Simulation summary

| compound | space group | method | remark | highest zone-center phonon [cm-1] | experiment |
|---|---|---|---|---|---|
| LiKSe | P4/nmm | r2SCAN+rVV10 | without LO-TO splitting | 377 | - |
| Cs5AgCl4 | R-3m | DFT-r2SCAN | without LO-TO splitting | 144 | - |
| LaCl$_3$ | Pm$\bar{3}$m | r2SCAN+rVV10 | without LO-TO splitting | 264 | LaCl3 (P63/m): highest zone-centre phonon 217 cm⁻¹ (Raman scattering) |
| Re$_5$Mo$_6$Cs$_9$O$_{40}$ | P1 | DFT-r2SCAN | without LO-TO splitting | 1004 | - |
| ZnLaGeI | P$\bar{3}$m1 | r2SCAN+D4 | without LO-TO splitting | 203 | - |
| KB$_3$O$_5$ | Cm | r2SCAN+rVV10 | without LO-TO splitting | 1467 | - |
| TaOF$_3$ | Cmcm | DFT-HSE06 | without LO-TO splitting | 752 | - |
| CdAc$_2$Se$_4$ | Fd$\bar{3}$m | r2SCAN+rVV10 | without LO-TO splitting | 183 | - |
| OsSiS | Pmn21 | DFT-r2SCAN | without LO-TO splitting | 513 | - |
| Ac$_2$NaCsO$_4$ | P6$_3$/mmc | DFT-r2SCAN | without LO-TO splitting | 413 | - |
| ScKTe$_2$ | R$\bar{3}$m | DFT-r2SCAN | without LO-TO splitting | 239 | - |
| Na$_5$PS$_4$Cl$_2$ | Amm2 | r2SCAN+rVV10 | without LO-TO splitting | 545 | - |
| Y2Ti3MoO12 | P-1 | DFT-r2SCAN | without LO-TO splitting | 896 | - |
| CsNiTlAs2 | Cmcm | r2SCAN+rVV10 | without LO-TO splitting | 324 | - |
| Ar2BiScF6 | Fm-3m | DFT-r2SCAN | without LO-TO splitting | 557 | - |
| Ti$_2$ScNaO$_6$ | Pmc2$_1$ | DFT-HSE06 | without LO-TO splitting | 838 | - |
| TiNd$_2$O$_2$N$_2$ | Cmce | DFT-r2SCAN | without LO-TO splitting | 853 | - |
| ZrRhSb | F-43m | r2SCAN+rVV10 | without LO-TO splitting | 211 | - |
| anti-Ruddlesden-Popper Sr$_4$Sb$_2$O | I4/mmm | r2SCAN+rVV10 | without LO-TO splitting | 308 | - |
| PbO | P4/nmm | r2SCAN+rVV10 | without LO-TO splitting | 421 | - |
| SbPO$_4$ | P2$_1$/m | r2SCAN+rVV10 | without LO-TO splitting | 1105 | highest zone-centre phonon 1053 cm⁻¹ (monoclinic layered, powder, 300 K, Raman scattering) |
| wulfenite (MoPbO$_4$) | I4$_1$/a | r2SCAN+rVV10 | without LO-TO splitting | 885 | highest zone-centre phonon 866 cm⁻¹ (powder, Raman) |
| Tl$_2$Ge$_2$Te$_3$ | C2 | r2SCAN+rVV10 | without LO-TO splitting | 175 | - |
| KBC$_4$N$_4$ | I4$_1$/a | r2SCAN+rVV10 | without LO-TO splitting | 2299 | - |